- strontium orthogermanate (space group Fddd), (010)-oriented surface, 7.8 Å thick: HISS electron affinity χ 2.28 eV
- PuOsB₄ (space group Cmmm), neutral Pu vacancy (VPu), 24-atom supercell: GGA-PBEsol (remark: not the ground state) density of states N(E) averaged over approximately EF ± 0.4 eV 0.749 states/eV per atom, spin polarisation near the Fermi level 73.17 %, net spin magnetic moment per cell 12.9 Bohr magnetons, maximum local spin moment 4.033 Bohr magnetons
- CaWO4 (space group I41/a), Bi substituting for Ca, 1 in 8: GGA-PBEsol net spin magnetic moment per cell 1 Bohr magnetons, maximum local spin moment 0.137 Bohr magnetons
- Hf₂GaC (space group P6₃/mmc): GGA-PBEsol density of states N(E) averaged over approximately EF ± 0.2 eV 0.296 states/eV per atom, Hill shear modulus 108.4 GPa, isotropic Young's modulus in the Voigt–Reuss–Hill (VRH) scheme 261.9 GPa, elastic constant C11 311.0 GPa, elastic constant C12 77.02 GPa, elastic constant C13 77.02 GPa
- Pd2AuAl (space group P4/mmm), Cd substituting for Pd, 1 in 16: r²SCAN lattice parameter along the a axis 2.933 Å, c lattice constant 7.133 Å, average bond length at the dopant site (13 nearest neighbors) 2.893 Å, volume change per atom 1.468 %
- Ta4Pt4AlIn3 (space group P-43m): r2SCAN+SOC me* 0.29 m_0
- LaGa₂ (space group P6/mmm): BEEF-vdW mean atomic volume 24.3 Å³/atom; vs experiment: volume 23.72 Å³/atom (293 K, diffraction)
- L12 trinickel aluminide, (311)-oriented surface, 6.4 Å thick: DFT-LDA density of states N(E) averaged over approximately EF ± 0.2 eV 1.180 states/eV per atom, spin polarisation near the Fermi level -29.05 %, maximum local spin moment 0.285 Bohr magnetons
- copper(I) tetracyanoborate (space group P4̄3m), Hg substituting for Cu (HgCu), 1/4 substitution: HSE (remark: doubtful) computed max. energy gap near EF 1.613 eV
- SrNiGe₂ (space group Cmcm), (001)-oriented surface, 4.2 Å thick: r²SCAN computed E_gap 0.00 eV
- antimony sulfide (space group P2₁/m): r2SCAN+D3(BJ) mean atomic volume 25.1 Å³/atom; vs experiment: Sb2S3 (Pnma): volume 24.22 Å³/atom (128 K, diffraction)
- Mg2YPd (space group Cmcm), (001) surface, 12.4 Å film: r²SCAN specific surface energy 1.00 J/m2
- ZrPt₂Se₅Te (space group Cm): r2SCAN+rVV10 mh* (harmonic average over directions) 0.770 m_0
- double perovskite strontium aluminum niobate: r²SCAN lattice parameter along the a axis 7.789 Å; vs experiment: a = 7.779 Å (295 K, X-ray powder diffraction)
- ordered Hf₀.₅Zr₀.₅B₂ (space group P6/mmm), (112̄0)-oriented surface, 7.9 Å thick: r2SCAN+SOC density of states N(E) averaged over approximately EF ± 0.2 eV 0.381 states/eV per atom
- Ti₂Sn (space group P6₃/mmc), Ag substituting for Sn (AgSn), 1/12 substitution: SG4 (remark: doubtful: it includes the strain energy of another functional's geometry) ΔE_sub 1.75 eV
- Cd₂P₃I (space group C2/c), (010)-oriented surface, 4.6 Å thick: r²SCAN ionization potential (IP) 4.44 eV
- Ca₂Pd₃Si (space group R3̄m): r2SCAN+SOC density of states N(E) averaged over approximately EF ± 0.4 eV 0.344 states/eV per atom
- Zr₃Pt₄Sb₄ (space group I4̄2m), neutral Zr vacancy (VZr) (site 1 of 2), 33-atom supercell, referenced to the pure elements: GGA-PBEsol E_f 4.74 eV
- AgCu₄Sn (space group F4̄3m), Pb substituting for Sn (PbSn), 1/4 substitution: GGA-PBEsol density of states N(E) averaged over approximately EF ± 0.4 eV 0.367 states/eV per atom
- La₆Co₂Pd, film, in (112̄0) orientation,, ~14 Å slab cut parallel to {10-10} of the hexagonal parent structure, with Y occupying the outermost La sites: HSE density of states N(E) averaged over approximately EF ± 0.2 eV 0.851 states/eV per atom
- Ru₃Pt₅ (space group P4/mmm), (110)-oriented surface, 9.6 Å thick: vdW-DF2 WF 5.73 eV
- MnAuAg (space group I4mm), (100)-oriented surface, 5.0 Å thick: HSEsol (remark: doubtful: it includes the strain energy of another functional's geometry) specific surface energy 1.39 J/m2
- Pd₄Au₅, film, in (100) orientation,, roughly 8 Å in thickness, a {110} face of the cubic parent, outermost gold substituted with silver: r²SCAN WF 4.62 eV
- gamma-gallium(II) selenide, Ru substituting for Se (RuSe) (site 2 of 2), 1/14 substitution: HSE (remark: doubtful) computed max. energy gap near EF 0.788 eV; vs experiment: undoped GaSe (R3m): band gap 2.01 eV (295 K, photoluminescence peak)
- Y₄N₃ (space group I4/mmm): optB88-vdW density of states N(E) averaged over approximately EF ± 0.4 eV 0.363 states/eV per atom
- Sc₂ZnAl (space group P4/mmm), (110)-oriented surface, 9.3 Å thick: r²SCAN WF 3.81 eV
- Sc₃Ir₂NiSn₃ (space group P6̄2m): r2SCAN+rVV10 ΔHf -0.87 eV atom⁻¹
- Pt3Ni (space group P-6m2), neutral Pt vacancy (next to 3 Ni and 9 Pt), 36-atom cell, Pt-rich: r2SCAN+rVV10 (remark: doubtful: it includes the strain energy of another functional's geometry) E_f 1.01 eV
- Sc₅Ag₄Zn (space group P4/mmm), (110)-oriented surface, 9.5 Å thick: r2SCAN+D3(BJ) computed E_gap 0.00 eV
- dizirconium carbide (space group P3̄m1), Ti substituting for Zr (TiZr), 12.5% Ti doping: TM density of states N(E) averaged over approximately EF ± 0.4 eV 0.816 states/eV per atom
- CdGeTeO₆ (space group P312), (112̄0)-oriented surface, 10.1 Å thick: HISS electron affinity χ 5.74 eV